scandium tantalate (I-4m2), uniaxial strain ε = -1.5% along [100]
functional: GLLB-SC
hole mass (harmonic mean over directions): 2.404 m_e

Ir-Cu-Al compound IrCuAl2 (Cmme), +2.4% biaxial strain in (010), no Poisson relaxation
functional: GGA-PBEsol
density of states within about 0.2 eV of the Fermi level: 0.092 states/eV per atom
energy relative to the unstrained cell: 19.97 meV/atom
mean in-plane stress, positive in tension: 9.612 GPa

ordered Hf0.25Ti0.75O2 (Immm)
functional: PET-OMat-S (machine-learned potential)
volume: 11.2 Å³/atom

ordered CdS0.5Se0.5 (Cm)
functional: HSE06@PBE
calculated band gap: 1.58 eV

Cu2O (Pn-3m), at 6 GPa
functional: PBEsol+D3(BJ)
calculated smallest direct gap: 0.693 eV
experiment: Cu2O (cuprite, Pn-3m) at ambient pressure: band gap 2.1 eV

ordered Cd0.5Zn0.5S0.5Se0.5 (Pmm2)
functional: r²SCAN
calculated smallest direct gap: 1.457 eV
experiment: Cd0.5Zn0.5S0.5Se0.5 (wurtzite, P63mc): band gap 2.45 eV (film, 300 K, optical transmission)

defect chalcopyrite CdGa2Se4 (I-4), +1% biaxial strain in the (110) plane
functional: HSE06@PBE
calculated smallest direct gap: 2.183 eV
experiment: unstrained CdGa2Se4 (thiogallate, I-4): smallest direct gap 2.32 eV (300 K, allowed transition, optical)

La2Se2HI (Pmm2), +2% biaxial strain in the (100) plane, other dimensions held
functional: HSE06@PBE
calculated band gap: 1.07 eV

AgCuGa2O4 (silver copper gallium oxide) (P-6m2)
functional: GGA-PBEsol
volume: 11.4 Å³/atom

Ga2CS (R3m)
functional: SevenNet-l3i5+D3(BJ) (machine-learned potential)
shear modulus (Hill average): 47.06 GPa
Young's modulus (Hill average): 123.1 GPa
elastic constant C11: 211.0 GPa
elastic constant C12: 89.99 GPa
elastic constant C13: 40.58 GPa
elastic constant C33: 204.6 GPa

ordered Hg0.2Cd0.8Te (I-4)
functional: GGA-PBEsol
hole mass (harmonic mean over directions): 0.092 m_e

Ta3V8W (R3m), +2.4% biaxial strain in the (0001) plane, other dimensions held
functional: LAK
density of states within about 0.4 eV of the Fermi level: 0.775 states/eV per atom